r2SCAN meta-GGA gives a P substitutional on Sb (P_Sb) (next to 4 In) in Al1 As2 In3 Sb2 (No. 25) (1 out of 8) a lattice constant a of 4.362 Å, a lattice constant b of 4.389 Å, a lattice constant c of 12.37 Å, a mean distance from the doped site to its 4 nearest neighbours of 2.583 Å and a change in volume per atom of -1.972 %. r2SCAN meta-GGA predicts that MgGaAlSe2TeS (P1) has a volume of 26.5 Å³/atom. DFT (PBEsol) gives an As substitutional on Sn (As_Sn) in α-PbO2-type SnO₂ (1 out of 8) a theoretical widest gap near the Fermi level of 0.656 eV and a theoretical gap between filled and empty levels of 0.000 eV. In experiments on SnO2 (Pbcn), the band gap is 3.74 eV (film, optical transmission). HSE06 hybrid DFT predicts that Li substituting for Na in NaAlPb2O6 (R3) (1 in 4) (remark: doubtful: it includes the strain energy of another functional's geometry) has a substitution energy of -0.62 eV. DFT-LDA predicts that the (010) facet of O2 Pb1 (No. 58) (thickness t = 12.5 Å) has an electron affinity of 7.68 eV. r2SCAN meta-GGA predicts that the (010) facet of Co2 Fe3 Mn1 (No. 65) (thickness t = 6.0 Å) has a density of states within about 0.2 eV of the Fermi level of 0.813 states/eV per atom, a spin polarisation near the Fermi level of -59.77 % and a largest spin moment on one atom of 3.243 μB. SG4 predicts that the (110) surface of Ni4ZnAl3 (P4/mmm) (8.1 Å film) has a work function of 4.76 eV. HSE06 hybrid DFT gives the (001) facet of Ag1 Cu1 Mg1 (No. 129) (thickness t = 10.0 Å) a theoretical band gap of 0.00 eV. BEEF-vdW gives Hf1 I4 Se4 Zr1 (No. 1) an electron effective mass of 1.74 m_e. DFT (PBEsol) predicts that the (010) facet of Ca1 K2 S4 Sn2 (No. 12) (thickness t = 4.0 Å) has an ionization potential of 4.65 eV. HSE06 hybrid DFT gives the neutral B interstitial (Bᵢ) in Pt1 S4 Se3 Y8 (No. 166) (32 atoms/cell) a density of states within about 0.4 eV of the Fermi level of 0.356 states/eV per atom. BEEF-vdW gives the (110) facet of Ca3 H2 Pb1 (No. 63) (thickness t = 13.9 Å) (remark: doubtful: it includes the strain energy of another functional's geometry) a surface energy of 0.82 J/m2.